Simulation summary

formula  space group  system  expt.  theory  remark  result
Ga2CuAgO4  P-6m2  neutral gallium interstitial (Ga_i), relative to the pure elements, supercell of 32 atoms  -  DFT (PBE)  doubtful: it includes the strain energy of another functional's geometry  formation enthalpy 3.11 eV
Nb6O3SiC2  C2  -  -  DFT (PBEsol)  -  Hill shear modulus 145.8 GPa; polycrystalline Young's modulus (Hill) 366.4 GPa; highest phonon frequency at q = 0 for the cell used in the calculation 569.7 cm-1; Nb2OC–Nb2OSi mixing energy (Imm2 endmembers as reference) 133.7 meV per atom
ordered Sc0.5In0.25Ga0.25N  P4/mmm  (110) facet, 11.2-Å-thick slab  -  MACE-MPA-0 (machine-learned potential)  -  surface energy σ 0.94 J m⁻²
hexagonal lithium peroxide  P63/mmc  -  volume = 8.37 Å³/atom (diffraction)  MACE-MPA-0 (machine-learned potential)  -  volume 8.7 Å^3/atom
Al6Cu2Ru  P-3m1  nickel incorporated on the copper sublattice (Ni_Cu), on 1 of 8 sublattice sites  -  DFT (PBEsol)  -  length of lattice vector a 4.022 Å; c 10.25 Å; doped-site bond distance d_avg, averaged over the 8 nearest neighbours 2.437 Å; volumetric strain based on volume per atom -0.533 %
ordered In0.4Ga0.2Al0.4N  R3m  germanium incorporated on the indium sublattice (Ge_In) (site 2 of 2), on 1 of 6 sublattice sites  -  DFT (PBEsol)  -  length of lattice vector a 3.263 Å; c 40.30 Å; doped-site bond distance d_avg, averaged over the 4 nearest neighbours 1.885 Å; volumetric strain based on volume per atom -1.548 %
D022 NbAl3  I4/mmm  (100) surface, 7.7 Å film  -  PET-MAD-S 1.6 (machine-learned potential)  -  surface energy σ 2.15 J m⁻²
CaZrO3  P3m1  -  CaZrO3 (orthorhombic perovskite, Pnma): refractive index = 2.06 (at 589 nm, greatest principal value)  DFT (LDA)  -  lowest zone-center optical phonon frequency (negative if imaginary) 172.9 cm-1; direction-averaged optical dielectric constant 4.671; zero-frequency electronic refractive index (directional average) 2.161; birefringence Δn (ne − no) -0.067
CrNbGe  P-62m  -  -  revPBE  -  density of states within about 0.2 eV of the Fermi energy 0.560 states/eV per atom
ordered In0.8Ga0.2P0.4As0.6  R3m  (11-20) facet, 6.3-Å-thick slab  -  PBE+D3  -  valence band maximum below the vacuum level 5.03 eV
strontium hexaboride  Pm-3m  (110) facet, 5.9-Å-thick slab  SrB6 (Pm-3m): work function = 2.67 eV (thermionic emission)  DFT (PBEsol)  doubtful  WF 4.89 eV
SnZrSe4  Imma  -  -  rSCAN  -  density of states within about 0.4 eV of the Fermi energy 0.190 states/eV per atom
Cu2Ag  P-3m1  (10-10) facet, 9.3-Å-thick slab  -  DFT (r2SCAN)  -  WF 4.48 eV
VTaC2  R-3m  (11-20) surface, 9.2 Å film  -  DFT (PBE)  -  density of states within about 0.2 eV of the Fermi energy 0.482 states/eV per atom
lithium orthotitanate  Cmcm  neutral titanium vacancy (V_Ti), relative to the pure elements, supercell of 36 atoms  -  vdW-DF-cx  doubtful: it includes the strain energy of another functional's geometry  formation enthalpy 16.24 eV
ZnMgSiO4  Imma  -  -  SevenNet-0 (machine-learned potential)  -  enthalpy of formation -2.37 eV/atom
ordered Zn0.5Cd0.5O  P4/mmm  (110) facet, 9.2-Å-thick slab  -  DFT (PBE)  -  mean nearest-neighbour distance 2.198 Å; distance between the top and bottom atomic planes of the slab 7.106 Å; shortest interatomic distance d_min 2.092 Å
NbLaN2Cl2  R3m  -  -  optB88-vdW  doubtful  hole conductivity effective mass (directional harmonic mean) 2.886 m0
BiSbSe3  -  neutral antimony antisite on the selenium site (Sb_Se) (next to 3 Sb) in a sheet, with +1.5% equibiaxial in-plane strain applied to a 35-atom cell  -  RPBE  doubtful  WF 5.50 eV
ordered TiSi0.5Ge0.5O4  Immm  -  -  DFT (PBEsol)  doubtful: two programs disagree under PBEsol  ε(0) 74.0
MgZnSe2  -  (11-20) film, about 8 Å thick ({110} on the underlying cubic axes), with O for the outermost Se  -  DFT (PBEsol)  -  valence band maximum below the vacuum level 5.42 eV
SnSi2Ge3  P3m1  (11-20) facet, H-capped slab of thickness 4.1 Å  -  DFT (PBEsol)  -  electron affinity (EA) 2.78 eV
MoNb  -  slab model of the (010) surface, ~9 Å slab cut parallel to the {110} planes of the cubic parent structure  -  DFT (PBE)  -  WF 4.46 eV
Mg4AsBr5  P-62m  -  -  DFT (LDA)  -  conduction-band effective mass 0.24 m0
NaCl-type silver iodide  -  -  AgI (phase not stated): band gap = 2.8 eV (298 K)  GFN1-xTB (tight binding)  -  calculated band gap Eg 1.70 eV
GaCuI4  I-4  neutral copper vacancy (V_Cu), 30-site supercell  -  DFT (PBEsol)  -  calculated largest spacing between adjacent energy levels near the Fermi level 1.837 eV; calculated electronic gap between occupied and empty levels 0.000 eV
β-Sn  I41/amd  (001) surface, 6.3 Å film  Sn (I41/amd): mean surface energy = 0.685 J/m² (in Sn vapour, wire stretching)  DFT (r2SCAN)  -  surface energy σ 0.36 J m⁻²
rock-salt ScN  Fm-3m  (001) surface, 13.6 Å film  -  PBE+D2  doubtful: it includes the strain energy of another functional's geometry  surface energy σ 1.58 J m⁻²
ordered CdS0.8Se0.2  R3m  -  -  PET-OMAD-S (machine-learned potential)  -  volume 25.4 Å^3/atom
CdGeSe3  R3m  sheet, 2 layers  -  optB86b-vdW  doubtful  WF 6.43 eV
Si3C  R3m  As substituting for Si (next to 3 C), 1 in 21  -  DFT (PBEsol)  -  substitutional energy 1.33 eV
TaBi2SbO8  Immm  -  -  DFT (PBE)  -  calculated band gap Eg 0.29 eV